Computed values

- MnFe2Pt2Pd5 (P4mm, no. 99), on the lattice of MnFe2Pt2Ni5: vdW-DF2 DOS near EF (about ±0.2 eV) 0.987 states/eV per atom, spin polarisation near the Fermi level -9.44 %, largest local magnetic moment (spin contribution) 3.126 μB
- Mo4Ir (I4/m, no. 87): DFT (PBEsol) lowest optical phonon frequency at Γ (imaginary shown as negative) 103.9 cm⁻¹
- Au2CuAgIn4Te8 (Amm2, no. 38), +2% biaxial strain in the (001) plane: r2SCAN meta-GGA V/N 33 Å^3/atom
- MnRh2S4 (Fd-3m, no. 227): vdW-DF2 E_f -0.7 eV per atom
- ScMo2B6 (P6/mmm, no. 191): SevenNet-l3i5 (machine-learned potential) lowest optical phonon frequency at Γ (imaginary shown as negative) -53.60 cm⁻¹
- CS14 (R-3m, no. 166), at 0.5 GPa: HSE06+D3 volume change -6.799 %
- BaSrScSbO6 (R3, no. 146): r2SCAN meta-GGA (remark: doubtful) harmonic average of the effective mass of holes over crystal directions 1.434 m_e
- NbMo2Pt2Ga6 (Cm): PET-OMat-S (machine-learned potential) VRH shear modulus G 37.08 GPa, isotropic Young's modulus in the Voigt–Reuss–Hill (VRH) scheme 101.8 GPa, Voigt-Reuss-Hill Poisson ratio ν_VRH 0.373, longitudinal wave velocity of the polycrystalline aggregate 4.199 km s⁻¹, isotropic aggregate VS 1.891 km s⁻¹, Debye temperature ΘD from the average sound velocity 252.4 K
- VW3Se5Te3 (P3m1, no. 156): rVV10 unit-cell edge length a 3.462 Å, lattice parameter c 26.85 Å, calculated density 8.223 g/cm^3, nearest-neighbor distance averaged over all atoms 2.620 Å
- Ca2TaPbO6 (R3, no. 146): MACE-MPA-0 (machine-learned potential) single-crystal elastic constant C44 35.03 GPa, Voigt-Reuss-Hill Poisson ratio ν_VRH 0.333, longitudinal wave velocity of the polycrystalline aggregate 4.995 km s⁻¹, isotropic aggregate VS 2.502 km s⁻¹, Debye temperature ΘD from the average sound velocity 341.8 K
- Y2Ru3Ag (R-3m, no. 166): PET-OMat-S (machine-learned potential) VRH shear modulus G 36.93 GPa, isotropic Young's modulus in the Voigt–Reuss–Hill (VRH) scheme 101.7 GPa, single-crystal elastic constant C11 199.5 GPa, single-crystal elastic constant C12 147.3 GPa, single-crystal elastic constant C13 91.39 GPa, single-crystal elastic constant C33 189.4 GPa
- ordered NaIn0.5Ga0.5Te2 (Amm2, no. 38): sX-LDA electron band mass 0.15 m_e
- C10H8Br2Cl2N2Pd (P-1), at 2 GPa: sX-LDA calculated min. direct gap 3.458 eV
- BaSbTe2F (P4/mmm, no. 123): TASK DOS near EF (about ±0.2 eV) 0.000 states/eV per atom
- KRhF6 (R-3, no. 148), +2% biaxial strain in the (10-10) plane: r2SCAN meta-GGA lattice parameter c 7.344 Å, calculated density 3.668 g/cm^3, nearest-neighbor distance averaged over all atoms 1.985 Å, shortest K–neighbor distance in the first coordination shell 2.768 Å, maximum first-shell bond length around potassium 3.008 Å, strain component in the direction normal to (10-10) -1.398 %; vs experiment: unstrained KRhF6 (R-3): c = 7.36 Å (powder XRD)
- TiNiCu2 (P21/m, no. 11), +1% biaxial strain in the (001) plane: DFT (PBEsol) V/N 12 Å^3/atom